Computed values

hexagonal BeS in #186 was studied in DFT (r2SCAN), where its ordinary refractive index equals 2.224 and its refractive index for light polarized along the c axis equals 2.229.
When SiC (4-layer polytype, P63mc) is measured, the refractive index is 2.6335 (at 691 nm, in the basal plane, 300 K, Shaffer's dispersion data). 24R-SiC was studied in DFT (r2SCAN), where its ordinary refractive index equals 2.562.